Compound, Symmetry, Case, Functional, Remark, Result, experiment
MgZnO2, "Cmmm, orthorhombic", "(100) facet, film 3.9 angstroms in thickness", PBE, -, work function 5.49 eV, -
hafnium indium carbide MAX phase, -, "(10-10) facet, film 14.4 angstroms in thickness", PBE, -, surface energy 2.35 J/m², -
B2 cobalt aluminide, -, "(110) facet, film 12.0 angstroms in thickness", PBEsol, -, density of states within about 0.2 eV of the Fermi level 0.527 states/eV per atom, -
antifluorite lithium sulfide, -, "(110) facet, film 4.0 angstroms in thickness", PBE, -, computed smallest direct gap 3.479 eV, -
MoCrS4, "P-6m2, hexagonal", "As-for-S substitution (next to 3 Cr), x_As = 25%", vdW-DF-cx, "doubtful: the moment doesn't fit the electron count, so bands are partly filled on this k-mesh", net spin moment of the cell 0.880 μB; largest spin moment on one atom 0.837 μB, -
In2B2AlSb5, "C2221, orthorhombic", -, PBEsol, -, formation energy 0.29 eV per atom, -
Ga3PAsSb, "P3m1, trigonal", "(11-20) facet, film 4.1 angstroms in thickness", PBE, -, ionization potential 5.19 eV, -
TaMoN2, "P63/mmc, hexagonal", -, PBE, -, volume 10.5 Å³ per atom, -
δ-molybdenum mononitride, "P63mc, hexagonal", "neutral Mo-site vacancy (site 1 of 2), supercell of 32 atoms", PBEsol, -, density of states within about 0.4 eV of the Fermi level 0.435 states/eV per atom, -
Li5Al4, "P-3m1, trigonal", -, SevenNet-0 (machine-learned potential), -, formation energy -0.18 eV per atom, -
SnPtS2Se2, "P2/m, monoclinic", "two-dimensional (2D) nanosheet, 1L", rev-vdW-DF2, -, mean electron effective mass 0.46 electron masses, -
TaSnSe2S2, "Pm, monoclinic", "two-dimensional (2D) nanosheet, 1L", PET-MAD-S 1.6 (machine-learned potential), doubtful: it includes the strain energy of another functional's geometry, formation energy -0.72 eV per atom, -
GaAlNP, "P3m1, trigonal", "(11-20) facet, film 5.3 angstroms in thickness", PBE, -, ionization potential 5.44 eV, -
PdSeS, Pca21, "(100) surface, 5.8 Å film", WC, -, computed smallest direct gap 0.916 eV, "bulk PdSeS (alloy, Pbca): band gap 0.65 eV"
B4P3N, -, two-dimensional (2D) nanosheet, GFN1-xTB (tight binding), -, highest zone-centre vibration of the computed cell 1073 cm⁻¹, -
LuOs3B2, "P6/mmm, hexagonal", "P-for-B substitution, 1 of 12 replaced", r2SCAN, -, lattice constant a 5.525 Å; lattice constant c 3.040 Å; mean distance from the doped site to its 6 nearest neighbours 2.301 Å; change in volume per atom 1.739 %, -